Simulation summary

stannite CuZn2GaSe4 in I-42m | DD-RSH-CAM with spin-orbit coupling | calculated energy band gap 2.50 eV
Lu6In5CrO18 in Cm | r²SCANh | calculated minimum direct band gap 2.21 eV | volumetric mass density 8.24 g/cm^3 | energy relative to the most stable decomposition products 59 meV per atom
BaPd2PbAs in P4/nmm, (112)-oriented surface | r²SCAN | work function φ 3.53 eV
CuAl2-type FeSn2 | r²SCAN | maximum local magnetic moment 2.50 Bohr magnetons | μ_0M 0.00 T | unsigned degree of spin polarisation at E_F 0.00 % | energy by which FM order is favored over the best competing order -63 meV per magnetic atom [observed: ordered moment = 1.7 μB (for Fe, 5 K, magnetic structure in MAGNDATA)]
Bi2AsS2 in C2/m | r²SCAN+rVV10 | shear modulus 23 GPa | Young's modulus E 57 GPa
YZrCo6 in R3m, V_Y[0] defect, Y-rich | r²SCAN | formation energy 1.46 eV
Sc5Sb4Se in Immm | r²SCAN (remark: 100% if the elements aren't told apart) | percentage of total facet area from the dominant form in the equilibrium morphology 67 %
Ni2InGe in P21/m | r²SCAN, from the Fermi surface | mean plasma energy ħω_p 5.99 eV
sulvanite Cu3NbTe4, temperature: 300 | Boltzmann equation in PET-MAD, on a structure that the potential relaxed and DFT didn't | wave-like tunneling fraction of κ_L at room temperature from the Boltzmann transport equation with a machine learning potential 0.90 % | four-phonon scattering rate normalized to the total rate for heat-carrying phonons at room temperature (BTE with MLP force constants) 15.4 % | cutoff MFP giving half of the total lattice thermal conductivity at room temperature by the BTE with a machine-learned force field 105.3 nm | a-axis lattice thermal conductivity at room temperature (BTE, machine-learned potential) 6.22 W m⁻¹ K⁻¹ | lattice thermal conductivity along the b axis at room temperature from the Boltzmann transport equation with a machine-learning potential 6.22 W m⁻¹ K⁻¹ | c-axis κ_lat at room temperature from Boltzmann transport with a machine-learned force field 6.22 W m⁻¹ K⁻¹
ZrSi15S32 in I-4 | B3LYP | calculated SOC-corrected band gap 3.71 eV | volumetric mass density 2.17 g/cm^3 | energy relative to the most stable decomposition products 91 meV per atom
Au2HfAl in Fm-3m, (110)-oriented surface | the study of adsorption in BEEF-vdW (on RPBE's structures) | BEEF-vdW error estimate for E_ads(H) 0.11 eV | BEEF-vdW ensemble spread in ΔE_ads(CO) 0.29 eV | standard deviation of E_ads(H) − E_ads(CO) over the BEEF-vdW ensemble 0.20 eV
Zn2GeS4 in I-4 | r²SCAN | volumetric mass density 3.80 g/cm^3 | energy relative to the most stable decomposition products 19 meV per atom | atomisation energy per atom 3.36 eV atom⁻¹
YPt5Si in P4/mmm, V_Pt[0] defect | r²SCAN with the RPA's correction | formation energy of a neutral Pt vacancy including the random phase approximation correction 1.52 eV
Zr5Sn3O in P63/mcm, (10-11) surface | r²SCAN+rVV10 | E_surf 1.76 J m-2
Cu2ZnGeTe2S2 in C2 | HSE | calculated minimum direct band gap 0.93 eV | calculated SOC-corrected band gap 0.73 eV
Sr2Ag2Al in Fdd2, (100)-oriented surface | r²SCAN | E_surf 0.67 J m-2